Simulation summary

Calculations on rhombohedral MgGa2PbO6 (space group R-3) (pressurized to 3 GPa) with HSE06 hybrid DFT yield a computed direct band gap of 3.608 eV. With GGA-PBEsol, we obtain for 4H-SiC (space group P63mc) (started as P63mc (form 1)) a ΔE relative to R3m of -0.28 meV atom⁻¹. Calculations on SrTiGeO5 (space group P21/c) (+1.2% biaxial strain in the (001) plane) with GGA-PBEsol (remark: doubtful) yield a directionally averaged hole effective mass (harmonic mean) of 2.662 m0. With GW (G0W0 from PBE), we obtain for rhombohedral LiScF4 (space group R-3m) (+4.5% [0001]/[1-100] shear strain) a computed E_gap of 10.24 eV. Calculations on monoclinic Si7Ge4Sn3 (space group Cm) with PET-OMat-S (machine-learned potential) yield a formation enthalpy of 0.09 eV/atom. With GGA-PBEsol, we obtain for rhombohedral Fe3Co2O5 (space group R-3m) a total magnetic moment per atom of 1.79 μB/atom. Calculations on NiAs-type TiSb (space group P63/mmc) with GGA-PBEsol yield a cell parameter a of 3.981 Å, a cell parameter along the c axis of 6.210 Å, a density ρ of 6.610 g/cm^3 and a mean NN distance of 2.774 Å. Experimentally, it has a = 4.07, c = 6.306 Å (NiAs type). With GGA-PBE, we obtain for monoclinic GeSi2O6 (space group C2) (under uniaxial strain of +1% in the [100] direction) a cell parameter a of 8.894 Å, a cell length b of 4.992 Å, a cell parameter along the c axis of 5.560 Å, a density ρ of 3.024 g/cm^3, a mean NN distance of 1.645 Å and a smallest first-neighbour distance of germanium of 1.755 Å. With HSE06@PBE, we obtain for Ba2BiTaO6 (space group C2/m) (-1.5% biaxial strain in the (100) plane, other dimensions held) (remark: doubtful: the step to a band edge, which was taken from another method's bands, may not hold here) a computed direct band gap of 3.569 eV. In experiments on Ba2BiTaO6 (R-3), the band gap is 3.2 eV (film, 40 nm, optical absorption). Calculations on tetragonal PbGe3Se3Te (space group P4/mmm) with MACE-MPA-0 (machine-learned potential) yield a formation enthalpy of -0.17 eV/atom. With GW (G0W0 from LDA), we obtain for cubic perovskite BaTiO3 (+2.4% (001) biaxial strain) a computed direct band gap of 3.109 eV. In experiments on unstrained BaTiO3 (Pm-3m), the band gap is 3.41 eV (thermal gap from high-temperature equilibrium conductivity (above 600 C), conductivity minimum vs PO2). Calculations on rhombohedral ordered Sn0.4Si0.6C (space group R3m) with MACE-MPA-0 (machine-learned potential) yield a cell volume per atom of 13.5 Å³/atom. With r2SCAN meta-GGA, we obtain for monoclinic Hf2ZrWC4 (space group C2/m) (-1% (100) biaxial strain) a density of states N(E) averaged over approximately E_F ± 0.2 eV of 0.277 states/eV per atom, a total energy per atom referenced to zero strain of 4.479 meV atom⁻¹ and an average in-plane stress (tensile positive) of -6.051 GPa. With GGA-PBEsol, we obtain for tetragonal SnSe2 (space group P42/mnm) a cell parameter a of 6.430 Å, a cell parameter along the c axis of 3.984 Å, a density ρ of 5.578 g/cm^3 and a mean NN distance of 2.665 Å. Measurements on SnSe2 (trigonal, P-3m1) find a density of 6.01 g/cm³. With GGA-PBEsol, we obtain for trigonal ordered MgS0.5Te0.5 (space group P3m1) a lowest q = 0 optical phonon frequency ν_opt (minus sign if imaginary) of 59.83 cm-1. With PBE+D3(BJ), we obtain for HgCd3Zn3Se7 (space group R3m) a cell volume per atom of 26.2 Å³/atom.